{"compound": "orthorhombic magnesium germanium nitride", "system": "+2% uniaxial strain along [010]", "method": "PBEsol", "a [Å]": 5.454, "b-axis lattice constant [Å]": 6.752, "c-axis lattice parameter [Å]": 5.147, "ρ [g/cm^3]": 4.378, "avg. NN distance rNN [Å]": 1.918, "minimum first-shell coordination distance d_min of Ge [Å]": 1.858, "measured": "MgGeN2 (Pna21): a = 5.502, b = 6.625, c = 5.184 Å (293 K, powder XRD, on the paper's own axes); unstrained MgGeN2 (Pna21): density 4.41 g/cm³ (X-ray density, X-ray powder diffraction)"}
{"compound": "Ta2VMoC2", "space_group": "P3m1", "method": "PBEsol", "D(E) averaged from about 0.2 eV below to about 0.2 eV above EF [states/eV per atom]": 0.422}
{"compound": "α-beryllium chloride", "method": "PET-OMAD-S+D3(BJ) (machine-learned potential)", "mean atomic volume [Å^3/atom]": 20.7, "measured": "volume 22.58 Å³/atom (diffraction)"}
{"compound": "InGa5P3As3", "space_group": "Cm", "system": "-2.25% biaxial strain in the (001) plane, other dimensions held", "method": "PBEsol+D3(BJ)", "hole effective mass (harmonic mean over directions) [m₀]": 0.188}
{"compound": "SC16 gallium arsenide", "space_group": "No. 205", "system": "-1.5% biaxial strain in the (111) plane", "method": "Tersoff (force field)", "mean atomic volume [Å^3/atom]": 20.3, "measured": "unstrained GaAs (F-43m): volume 22.59 Å³/atom (diffraction)"}
{"compound": "Ba2VO3F", "space_group": "P4/nmm", "method": "PBE+U", "magnetic moment per atom [Bohr magnetons per atom]": 0.29}
{"compound": "beta-CoH2O2", "system": "+1.6% biaxial strain in the (0001) plane", "method": "r2SCAN+rVV10", "εzz (z normal to the (0001) plane) [%]": -1.343}
{"compound": "N8PbSi5", "space_group": "No. 6", "method": "PET-MAD-S 1.6 (machine-learned potential)", "E_f [eV/atom]": -0.77}
{"compound": "Au5Cu3Sn8", "space_group": "P2/m", "system": "+2% uniaxial strain along [001]", "method": "PBEsol", "D(E) averaged from about 0.4 eV below to about 0.4 eV above EF [states/eV per atom]": 0.354, "energy relative to the unstrained structure [meV atom⁻¹]": 3.366, "uniaxial stress (tension positive) [GPa]": 2.537}
{"compound": "GeSi2", "space_group": "No. 12", "method": "GFN1-xTB (tight binding)", "mean atomic volume [Å^3/atom]": 22.7}
{"compound": "K3Na3Li6As4", "space_group": "Cm", "method": "PBEsol", "remark": "doubtful", "hole effective mass (harmonic mean over directions) [m₀]": 1.479}
{"compound": "C2MoTiV", "space_group": "No. 160", "method": "r2SCAN", "D(E) averaged from about 0.2 eV below to about 0.2 eV above EF [states/eV per atom]": 0.385}
{"compound": "GeO8Si3", "space_group": "No. 10", "method": "revPBE", "electron effective mass [m₀]": 0.43}
{"compound": "GaK3O3", "space_group": "No. 12", "method": "MACE-MPA-0+D3(BJ) (machine-learned potential)", "mean atomic volume [Å^3/atom]": 17.8}
{"compound": "h-BN", "space_group": "P63/mmc", "system": "+0.75% uniaxial strain along [1-100]", "method": "GFN1-xTB (tight binding)", "calculated band gap [eV]": 3.32, "measured": "unstrained BN (hexagonal (α-BN), P63/mmc): band gap 6.0 eV (approximate)"}
{"compound": "silicon carbide (SiC)", "space_group": "No. 38", "system": "+3% biaxial strain in the (001) plane, other dimensions held", "method": "PET-OMAD-S (machine-learned potential)", "remark": "without LO-TO splitting", "highest optical phonon frequency at Γ [cm⁻¹]": 803, "measured": "unstrained SiC (3C (zinc blende), F-43m): highest zone-centre phonon 797.5 cm⁻¹ (292 K, FTIR reflectance)"}
{"compound": "Ag2Mg", "space_group": "No. 63", "method": "LAK", "D(E) averaged from about 0.2 eV below to about 0.2 eV above EF [states/eV per atom]": 0.310}
{"compound": "CaFeO2", "space_group": "No. 123", "system": "on the lattice of CaCuO2", "method": "PW91+U", "density of states at the Fermi level [states/eV per atom]": 0.080, "spin polarization near EF [%]": 33.85, "largest on-site spin moment [Bohr magnetons]": 3.697}
{"compound": "GaO6Sc3", "space_group": "No. 148", "method": "r2SCAN", "remark": "doubtful: it includes the strain energy of another functional's geometry", "energy relative to the R3 ordering [meV atom⁻¹]": -4.165}
{"compound": "AsNbO4", "space_group": "No. 52", "method": "PBE0", "calculated band gap [eV]": 4.43}
{"compound": "N6SnTi5", "space_group": "No. 12", "method": "SevenNet-0 (machine-learned potential)", "E_f [eV/atom]": -1.31}
{"compound": "Ca7FeO12Pt2", "space_group": "No. 155", "method": "PBE+U", "magnetic moment per atom [Bohr magnetons per atom]": 0.18}
{"compound": "BiNaO2", "space_group": "No. 166", "method": "LDA", "E_f [eV/atom]": -1.56}
{"compound": "MoS2Se6W3", "space_group": "No. 156", "system": "+2.4% uniaxial strain along [11-20]", "method": "PBE+D3(BJ)", "avg. transverse strain εT [%]": -0.417}